pyrochlore Ta$_{2}$Ca$_{2}$O$_{7}$ by HSE06 → cell volume per atom 12.9 Å³/atom [lab value: volume 12.67 Å³/atom (diffraction)]
cubic TiZn$_{7}$Mg$_{24}$S$_{32}$ [No. 221] by PBEsol → cell volume per atom 17.1 Å³/atom
monoclinic Nb$_{9}$Rb$_{4}$O$_{16}$ [No. 8] by r2SCAN → cell volume per atom 14.2 Å³/atom
triclinic MoHf$_{3}$O$_{9}$ [No. 2] by r2SCAN → cell volume per atom 11.8 Å³/atom
monoclinic SnZnF$_{4}$ [No. 15] by r2SCAN → cell volume per atom 13.3 Å³/atom
orthorhombic Tc$_{3}$C$_{2}$ [No. 63] by r2SCAN → cell volume per atom 10.8 Å³/atom
rhombohedral In$_{2}$Se$_{3}$ [No. 160] by rev-vdW-DF2 → cell volume per atom 27.6 Å³/atom [lab value: volume 27.25 Å³/atom (diffraction)]
beta-Hf by r2SCAN → cell volume per atom 22.2 Å³/atom [lab value: Hf (P63/mmc): volume 22.35 Å³/atom (diffraction)]
Ti4Mo2CoAl [R-3m] by r2SCAN → cell volume per atom 15.0 Å³/atom
tetragonal AlBeIr$_{2}$ [No. 123], spin-restricted by r2SCAN → cell volume per atom 12.1 Å³/atom
tetragonal W$_{2}$PbCaO$_{8}$ [No. 82] by r2SCAN → cell volume per atom 14.1 Å³/atom
Bi2Al8O15 [C2/c] by r2SCAN → cell volume per atom 10.0 Å³/atom
tetragonal Al$_{2}$Pd$_{8}$CaNa [No. 129] by r2SCAN → cell volume per atom 15.8 Å³/atom
tetragonal Sn$_{2}$BeMgP$_{4}$ [No. 82] by r2SCAN → cell volume per atom 22.3 Å³/atom
orthorhombic NbLiRb$_{2}$Te$_{4}$ [No. 70] by r2SCAN+rVV10 → cell volume per atom 37.8 Å³/atom
tetragonal CdCu$_{2}$Si$_{2}$P$_{4}$ [No. 82] by r2SCAN+rVV10 → cell volume per atom 19.0 Å³/atom
tetragonal Be$_{2}$BPN$_{4}$ [No. 82] by r2SCAN → cell volume per atom 7.2 Å³/atom
LaLuS3 [Pnma] by r2SCAN → cell volume per atom 23.3 Å³/atom
BaNiO3 [Pnma] by r2SCAN+U → cell volume per atom 13.2 Å³/atom [lab value: BaNiO3 (P63mc): volume 13.20 Å³/atom (diffraction)]
monoclinic Pd$_{4}$Rh$_{3}$As$_{10}$P$_{4}$ [No. 14] by r2SCAN → cell volume per atom 17.1 Å³/atom
tetragonal FeLa$_{2}$O$_{4}$ [No. 139] by r2SCAN → cell volume per atom 14.7 Å³/atom
orthorhombic Ga$_{2}$CuIr [No. 67] by r2SCAN → cell volume per atom 13.6 Å³/atom
monoclinic MnCo$_{2}$N$_{3}$ [No. 9] by r2SCAN → cell volume per atom 10.0 Å³/atom
γ-Ca2SiO4 [Pnma] by r2SCAN → cell volume per atom 13.7 Å³/atom [lab value: volume 14.02 Å³/atom (diffraction)]
monoclinic Cd$_{2}$Cs$_{2}$Te$_{2}$S [No. 12] by r2SCAN+rVV10 → cell volume per atom 36.9 Å³/atom
monoclinic VCuO$_{3}$ [No. 12] by r2SCAN → cell volume per atom 11.8 Å³/atom
tetragonal BeSe [No. 136] by r2SCAN+rVV10 → cell volume per atom 17.8 Å³/atom
LaNbO4 [I41/a] by HSE06 → cell volume per atom 14.1 Å³/atom [lab value: LaNbO4 (C2/c): volume 13.85 Å³/atom (diffraction)]
AgCuS [Cmcm] by r2SCAN → cell volume per atom 18.3 Å³/atom [lab value: volume 18.00 Å³/atom (diffraction)]
tetragonal Na$_{2}$Si$_{3}$O$_{7}$ [No. 113] by r2SCAN → cell volume per atom 11.8 Å³/atom
tetragonal MoZr$_{2}$CN [No. 129] by r2SCAN → cell volume per atom 13.3 Å³/atom
orthorhombic Pt$_{6}$Ir$_{2}$WNb$_{3}$ [No. 25] by PBEsol → cell volume per atom 15.2 Å³/atom